Simulation summary

DFT-PBEsol run on Li-Cd-Al compound LiCd2Al2 (space group P4/nmm) finished: density = 4.533 g/cm³, mean distance to the nearest neighbour = 2.769 Å, lattice constant a = 4.036 Å, lattice constant c = 12.85 Å, mean distance from the Cd site to its first shell of neighbours = 2.867 Å
DFT-PBEsol run on Y-Pb compound YPb3 (space group Pm-3m) finished: density = 10.62 g/cm³, mean distance to the nearest neighbour = 3.399 Å, lattice constant a = 4.807 Å, mean distance from the Pb site to its 12 nearest neighbours = 3.399 Å [experiment: a = 4.823 Å (diffraction)]
DFT-PBE run on lanthanum scandium antimonide LaScSb4 (space group Amm2) finished: density = 6.773 g/cm³, mean distance to the nearest neighbour = 3.147 Å, lattice constant a = 4.421 Å, lattice constant b = 4.456 Å, lattice constant c = 16.70 Å, mean distance from the La site to its 10 nearest neighbours = 3.395 Å
DFT-PBEsol run on B2 PdIn, uniaxial strain ε = -1% along [110] finished: density = 10.79 g/cm³, mean distance to the nearest neighbour = 2.798 Å, shortest distance from In to its first shell of neighbours = 2.798 Å, longest distance from In to its first shell of neighbours = 2.816 Å, mean transverse strain = 0.376 %
DFT-PBEsol run on calcium iron hydride (space group Fm-3m) finished: density = 2.840 g/cm³, mean distance to the nearest neighbour = 1.779 Å, lattice constant a = 6.926 Å, mean distance from the Fe site to its 6 nearest neighbours = 1.587 Å
DFT-r2SCAN run on vacancy-ordered double perovskite cesium hexachlorostannate, (001) biaxial strain, ε = +1.2% finished: density = 3.401 g/cm³, mean distance to the nearest neighbour = 2.734 Å, shortest distance from Cs to its first shell of neighbours = 3.713 Å, longest distance from Cs to its first shell of neighbours = 3.753 Å, strain normal to the (001) plane = -1.111 %
DFT-PBEsol run on calcite-type gallium borate finished: density = 4.962 g/cm³, mean distance to the nearest neighbour = 1.503 Å, lattice constant a = 4.585 Å, lattice constant c = 14.18 Å, mean distance from the Ga site to its 6 nearest neighbours = 1.995 Å [experiment: a = 4.566, c = 14.176 Å (100 K, diffraction)]
DFT (LDA) run on Ag-Cu-Al compound AgCuAl4 (space group I422) finished: density = 4.983 g/cm³, mean distance to the nearest neighbour = 2.583 Å, lattice constant a = 6.106 Å, lattice constant c = 4.993 Å, mean distance from the Ag site to its 10 nearest neighbours = 2.601 Å
DFT-PBE run on calcium cobalt oxide CaCo2O4 (space group C2/c) (remark: not the ground state) finished: density = 4.739 g/cm³, mean distance to the nearest neighbour = 1.906 Å, lattice constant a = 7.657 Å, lattice constant b = 9.659 Å, lattice constant c = 5.543 Å, β of the conventional cell = 130.6 °
DFT-PBEsol run on Sr-Cd-Ag compound SrCd2Ag (space group P4/mmm) finished: density = 7.293 g/cm³, mean distance to the nearest neighbour = 3.042 Å, lattice constant a = 3.535 Å, lattice constant c = 7.660 Å, mean distance from the Cd site to its 13 nearest neighbours = 3.267 Å
DFT-PBE run on BaCaZr2O6 (space group Fm-3m) finished: density = 5.148 g/cm³, mean distance to the nearest neighbour = 2.268 Å, lattice constant a = 8.379 Å, mean distance from the Zr site to its 6 nearest neighbours = 2.095 Å
rev-vdW-DF2 run on GaB5N3P3 (space group P3m1) finished: density = 2.649 g/cm³, mean distance to the nearest neighbour = 1.751 Å, lattice constant a = 3.032 Å, lattice constant c = 20.36 Å, mean distance from the Ga site to its 3 nearest neighbours = 1.751 Å
DFT-r2SCAN run on titanium digermanide (space group Immm) finished: density = 6.689 g/cm³, mean distance to the nearest neighbour = 2.747 Å, lattice constant a = 3.095 Å, lattice constant b = 3.540 Å, lattice constant c = 8.750 Å, shortest distance from Ti to another atom = 2.747 Å [experiment: TiGe2 (TiSi2 type, Fddd): density = 6.69 g/cm³ (X-ray)]
DFT-PBE run on magnesium cadmium selenide MgCdSe2 (space group P3m1), ordered P3m1 structure with 38% unlike-atom pairs finished: density = 4.315 g/cm³, mean distance to the nearest neighbour = 2.623 Å, lattice constant a = 4.318 Å, lattice constant c = 28.09 Å
DFT (LDA) run on TiSi2O6 (space group C222) finished: density = 2.423 g/cm³, mean distance to the nearest neighbour = 1.624 Å, lattice constant a = 5.094 Å, lattice constant b = 9.328 Å, lattice constant c = 5.769 Å, mean distance from the Ti site to its 4 nearest neighbours = 1.785 Å
DFT-PBE run on TiCoAl2 (space group R3m) finished: density = 4.471 g/cm³, mean distance to the nearest neighbour = 2.560 Å, lattice constant a = 2.872 Å, lattice constant c = 25.07 Å, mean distance from the Co site to its 12 nearest neighbours = 2.674 Å
DFT-PBE run on sodium lithium chloride NaLiCl2 (space group P4/mmm) finished: density = 2.063 g/cm³, mean distance to the nearest neighbour = 2.726 Å, lattice constant a = 3.858 Å, lattice constant c = 5.452 Å, mean distance from the Li site to its 6 nearest neighbours = 2.727 Å
DFT-PBEsol run on magnesium metastannate (space group Pca21) finished: density = 5.771 g/cm³, mean distance to the nearest neighbour = 2.044 Å, lattice constant a = 5.238 Å, lattice constant b = 7.828 Å, lattice constant c = 5.361 Å, mean distance from the Mg site to its 5 nearest neighbours = 2.075 Å
DFT-PBE run on Ba4TlCdSn2 (space group R-3m) finished: density = 5.927 g/cm³, mean distance to the nearest neighbour = 3.670 Å, lattice constant a = 6.022 Å, lattice constant c = 29.54 Å, mean distance from the Tl site to its 8 nearest neighbours = 3.706 Å
DFT-PBE run on Ni-Al compound NiAl4 (space group R-3m) finished: density = 3.703 g/cm³, mean distance to the nearest neighbour = 2.618 Å, lattice constant a = 2.837 Å, lattice constant c = 32.16 Å, mean distance from the Ni site to its 6 nearest neighbours = 2.476 Å
DFT-PBEsol run on Lu-Au-Sn compound LuAuSn (space group F-43m) finished: density = 11.56 g/cm³, mean distance to the nearest neighbour = 2.840 Å, lattice constant a = 6.558 Å, mean distance from the Lu site to its 4 nearest neighbours = 2.840 Å [experiment: a = 6.565 Å (X-ray diffraction)]
DFT-PBE run on Hf2ZrMoN4 (space group P4mm) finished: density = 10.86 g/cm³, mean distance to the nearest neighbour = 2.194 Å, lattice constant a = 3.188 Å, lattice constant c = 9.031 Å, mean distance from the Zr site to its 6 nearest neighbours = 2.270 Å
DFT-PBEsol run on NiPtCo (space group P3m1) (remark: not the ground state; doubtful) finished: density = 14.09 g/cm³, mean distance to the nearest neighbour = 2.476 Å, lattice constant a = 2.623 Å, lattice constant c = 6.187 Å, mean distance from the Pt site to its 12 nearest neighbours = 2.631 Å
DFT-r2SCAN run on TiHf2NbSi8 (space group Pmm2) finished: density = 6.514 g/cm³, mean distance to the nearest neighbour = 2.529 Å, lattice constant a = 3.590 Å, lattice constant b = 3.615 Å, lattice constant c = 14.19 Å, mean distance from the Hf site to its 10 nearest neighbours = 2.764 Å
DFT-PBEsol run on Ge2Si3C5 (space group R3m) finished: density = 4.396 g/cm³, mean distance to the nearest neighbour = 1.906 Å, lattice constant a = 3.136 Å, lattice constant c = 38.53 Å, mean distance from the Ge site to its 4 nearest neighbours = 1.949 Å
DFT-PBE run on lithium chromium telluride Li2CrTe2 (space group P-4m2) finished: density = 4.032 g/cm³, mean distance to the nearest neighbour = 2.760 Å, lattice constant a = 4.457 Å, lattice constant c = 6.658 Å, mean distance from the Cr site to its 4 nearest neighbours = 2.745 Å
PBE+D3(BJ) run on TiSeTe (space group P3m1) finished: density = 6.133 g/cm³, mean distance to the nearest neighbour = 2.607 Å, lattice constant a = 3.575 Å, lattice constant c = 6.226 Å, mean distance from the Ti site to its 6 nearest neighbours = 2.648 Å [experiment: TiSeTe (CdI2 type, P-3m1): density = 5.79 g/cm³ (X-ray diffraction)]
DFT-PBEsol run on niobium titanium aluminum carbide NbTiAlC (space group P-6m2) finished: density = 5.372 g/cm³, mean distance to the nearest neighbour = 2.302 Å, lattice constant a = 3.049 Å, lattice constant c = 27.61 Å
DFT-r2SCAN run on LiInAuSn (space group F-43m) finished: density = 8.885 g/cm³, mean distance to the nearest neighbour = 2.983 Å, lattice constant a = 6.890 Å, mean distance from the In site to its 8 nearest neighbours = 2.983 Å
DFT-PBEsol run on Fe2Au3Ni3 (space group Pmmm) finished: density = 13.73 g/cm³, mean distance to the nearest neighbour = 2.596 Å, lattice constant a = 3.734 Å, lattice constant b = 3.833 Å, lattice constant c = 7.423 Å, mean distance from the Au site to its 12 nearest neighbours = 2.673 Å
DFT-PBE run on B1 yttrium nitride finished: density = 5.795 g/cm³, mean distance to the nearest neighbour = 2.452 Å, lattice constant a = 4.904 Å, mean distance from the Y site to its 6 nearest neighbours = 2.452 Å [experiment: density = 5.89 g/cm³ (X-ray density), a = 4.877 Å (NaCl type, 296 K)]
DFT-PBEsol run on NbMo3 (space group R-3m) finished: density = 10.00 g/cm³, mean distance to the nearest neighbour = 2.736 Å, lattice constant a = 8.935 Å, lattice constant c = 2.743 Å, mean distance from the Nb site to its 8 nearest neighbours = 2.738 Å